{"formula": "Sn2Cd3S3Se2", "sg": "Imm2", "xc": "MACE-MPA-0 (machine-learned potential)", "remark": "without LO-TO splitting", "highest zone-center phonon frequency [cm-1]": 231}
{"formula": "TaWSn2S8", "sg": "P3m1, no. 156", "case": "keeping the TaWV2S8 lattice", "xc": "r2SCAN+D3(BJ)", "density of states within about 0.4 eV of the Fermi level [states/eV per atom]": 0.250, "elastic constant C11 [GPa]": 261.1, "elastic constant C12 [GPa]": 94.44, "elastic constant C33 [GPa]": 80.75, "Poisson's ratio (Hill average)": 0.344}
{"formula": "VFeAs2", "sg": "Pmc2_1, no. 26", "xc": "MACE-MPA-0 (machine-learned potential)", "bulk modulus [GPa]": 126}
{"formula": "NaYSSe", "sg": "R3m, no. 160", "xc": "r2SCAN", "mean electron effective mass [m_e]": 0.54}
{"formula": "Sr2Al2Se5", "sg": "Ima2, no. 46", "xc": "HSE06", "theoretical band gap [eV]": 1.05}
{"formula": "Ba2IrAl", "sg": "R3m", "xc": "PBEsol", "formation energy [eV/atom]": -0.36}
{"formula": "YCuZnAl2", "sg": "I4mm, no. 107", "xc": "r2SCAN", "formation energy [eV/atom]": -0.49}
{"formula": "Cs2Sc2Bi2S", "sg": "I4/mmm, no. 139", "xc": "rVV10", "formation energy [eV/atom]": -1.03}
{"formula": "Cr3Si", "sg": "Pm-3n", "case": "+3% biaxial strain in the (001) plane", "xc": "WC", "density of states within about 0.2 eV of the Fermi level [states/eV per atom]": 0.718}
{"formula": "HfWSe2Te2", "sg": "P3m1, no. 156", "case": "at a pressure of 1.5 GPa", "xc": "rev-vdW-DF2", "density of states within about 0.2 eV of the Fermi level [states/eV per atom]": 0.306}
{"formula": "Ba2CaSe2F2", "sg": "P-4m2", "xc": "PBEsol", "shear modulus (Hill average) [GPa]": 18.79, "Young's modulus (Hill average) [GPa]": 49.50, "elastic constant C11 [GPa]": 82.16, "elastic constant C12 [GPa]": 20.13, "elastic constant C13 [GPa]": 33.38}
{"formula": "MgInVCl6", "sg": "P312, no. 149", "xc": "r2SCAN", "net magnetic moment [μB/atom]": 0.22}
{"formula": "C16H11BrO", "sg": "P21/c", "case": "at 1 GPa", "xc": "r2SCAN+D3(BJ)", "volume [Å³/atom]": 9.6, "experiment": "C16H11BrO (P21/c) at ambient pressure: volume = 10.64 Å³/atom (153 K, diffraction)"}
{"formula": "MoPt2", "sg": "Immm, no. 71", "case": "at a pressure of 12 GPa", "xc": "AM05", "density of states within about 0.2 eV of the Fermi level [states/eV per atom]": 0.578, "mean Fermi velocity [10⁵ m/s]": 5.612}
{"formula": "Cd3Sn2S2Te3", "sg": "R3m, no. 160", "case": "keeping the Mg3Sn2S2Te3 lattice", "xc": "PBEsol", "density of states within about 0.2 eV of the Fermi level [states/eV per atom]": 0.214}
{"formula": "Zn2Hg2SSe3", "sg": "P3m1, no. 156", "xc": "MVS", "hole mass (harmonic mean over directions) [m_e]": 0.409}